Calculated properties

| crystal | symmetry | case | expt. | theory | remark | result |
|---|---|---|---|---|---|---|
| copper(II) oxide (CuO) | P42/mmc, No. 131 | -1% uniaxial deformation along [110] | unstrained CuO (monoclinic tenorite, C2/c): highest zone-centre phonon = 633.5 cm⁻¹ (powder, in situ Raman) | PET-MAD-S 1.6 (machine-learned potential) | without LO-TO splitting | maximum zone-center phonon frequency (no LO-TO splitting) 544 1/cm |
| LiCaCuAl | F-43m, No. 216 | using the LiCaAgAl cell parameters | - | WC | - | density of states within about 0.2 eV of the Fermi energy 0.620 states/eV per atom; Fermi-surface average of vF 4.223 10⁵ m/s |
| LiBiTi2O6 | R3 | +1% biaxial strain in the (0001) plane | - | DFT-r2SCAN | - | lattice strain Δd/d0 of the (0001) planes -0.451 % |
| trizinc diantimonide (Zn3Sb2) | Pn-3m, No. 224 | - | - | DFT-r2SCAN | - | V/N 24.8 A^3/atom |
| ordered In0.5Ga0.5P0.5Sb0.5 | P3m1, No. 156 | - | - | PET-OMat-S (machine-learned potential) | - | V/N 28.4 A^3/atom |
| VSe2 | P-3m1 | - | - | DFT (LDA) | not the ground state | V/N 18.5 A^3/atom |
| cubic perovskite caesium calcium fluoride | - | - | - | DFT-r2SCAN | - | theoretical lowest direct band-gap energy E_dir 8.139 eV |
| ordered AlAs0.5Sb0.5 | P-4m2, No. 115 | - | - | WC | - | enthalpy of formation -0.27 eV/atom |
| Mg6SeTe5 | P3m1, No. 156 | - | - | HSEsol | - | theoretical bandgap 2.72 eV |
| W8CoPtSi2 | P422, No. 89 | - | - | DFT-PBEsol | - | enthalpy of formation -0.11 eV/atom |
| TiNiGe | Pnma, No. 62 | - | - | DFT-PBE | - | V/N 14.0 A^3/atom |
| PbSiCSn | Pmm2, No. 25 | -2% uniaxial deformation along [010] | - | rev-vdW-DF2 | - | first-shell Si bond distance (max.) 1.833 Å; ⟨ε⊥⟩ 0.274 % |
| Na3Ag2Cl5 | C2/m, No. 12 | uniaxially strained by +1.5% along [001], zero transverse strain | - | AM05 | - | theoretical bandgap 2.58 eV |
| Cu3AsP2Cl2 | Fmm2 | - | - | DFT-PBE | - | theoretical bandgap 0.00 eV |
| MnFeCoNi | Pmm2, No. 25 | -0.8% uniaxial deformation along [100] | - | MACE-MPA-0 (machine-learned potential) | - | strain-induced change in total energy 0.292 meV per atom; uniaxial stress (+ tensile, − compressive) -1.044 GPa |
| Li4AlTaO6 | Amm2, No. 38 | (100) biaxial strain, ε = +3% | - | PBE0@PBE | - | theoretical bandgap 5.91 eV |
| GaAl2H9 | P-3m1, No. 164 | - | - | PET-OMat-S (machine-learned potential) | - | V/N 10.3 A^3/atom |
| InAl2AsBi2 | Cm, No. 8 | using the InAl2AsSb2 cell parameters | - | DFT-PBEsol | without LO-TO splitting | maximum zone-center phonon frequency (no LO-TO splitting) 356 1/cm |
| LiNiGaCl6 | P-31c, No. 163 | - | - | DFT-r2SCAN | not the ground state | ρ 3.352 g cm⁻³; average nearest-neighbor distance 2.400 Å; length of lattice vector a 6.036 Å; c 10.93 Å; mean Ni-site bond distance (CN = 6) 2.439 Å |
| SnWO5 | I4mm, No. 107 | - | - | DFT-PBEsol | - | theoretical lowest direct band-gap energy E_dir 2.199 eV |
| ordered Sc0.5Ga0.5N | P4/mmm, No. 123 | using the ScAlN2 cell parameters | - | DFT-PBEsol | - | lowest zone-centre optic mode frequency (negative when imaginary) 151.3 1/cm |
| RbSr3AsSe2 | P4/mmm, No. 123 | - | - | DFT-r2SCAN | - | density of states within about 0.2 eV of the Fermi energy 0.188 states/eV per atom |
| ordered Sn0.5Ge0.5Se | - | freestanding sheet, uniaxially strained by +2% along a shortest lattice vector | - | MACE-MPA-0 (machine-learned potential) | without LO-TO splitting | maximum zone-center phonon frequency (no LO-TO splitting) 215 1/cm |
| ordered GaTe0.5Se0.5 | R3m, No. 160 | - | - | PET-OMAD-S+D3(BJ) (machine-learned potential) | - | enthalpy of formation -0.36 eV/atom |
| ordered SrHf0.5Ti0.5O3 | Pmm2, No. 25 | uniaxially strained by +2.25% along [100], zero transverse strain | - | DFT-PBEsol | - | average nearest-neighbor distance 2.095 Å; shortest Ti nearest-neighbour distance 1.830 Å; first-shell Ti bond distance (max.) 2.228 Å |
| ordered Sn0.5Ge0.25Si0.25O2 | Cmmm, No. 65 | (001) biaxial strain, ε = +4.5% | - | DFT-PBE | - | V/N 11.4 A^3/atom |
| In5AlN6 | P3m1, No. 156 | (0001) biaxial strain, ε = -1.5% | - | DFT-PBE | - | length of lattice vector a 3.445 Å; c 17.25 Å; ρ 6.416 g cm⁻³; average nearest-neighbor distance 2.091 Å; shortest Al nearest-neighbour distance 1.880 Å; first-shell Al bond distance (max.) 2.056 Å |
| C15 HfNi2 | Fd-3m, No. 227 | - | - | vdW-DF-cx | - | lowest zone-centre optic mode frequency (negative when imaginary) 72.61 1/cm |
| ordered Ge0.25Si0.75 | P-4m2, No. 115 | (100) biaxial strain, ε = +1.5% | - | DFT-PBEsol | - | strain-induced change in total energy 5.574 meV per atom; average in-plane stress (σxx + σyy)/2 (tensile > 0) 2.830 GPa |
| ordered PbZr0.5Ti0.5O3 | Amm2, No. 38 | - | - | GW (G₀W₀@PBE) | - | theoretical lowest direct band-gap energy E_dir 2.952 eV |
| ordered HfTe1.5S1.5 | - | freestanding sheet, biaxially strained in plane by +2% | - | DFT-r2SCAN | - | theoretical bandgap 0.27 eV |
| cubic perovskite rubidium cadmium trifluoride | - | - | - | PBE+SOC | - | electron band mass 0.43 m0 |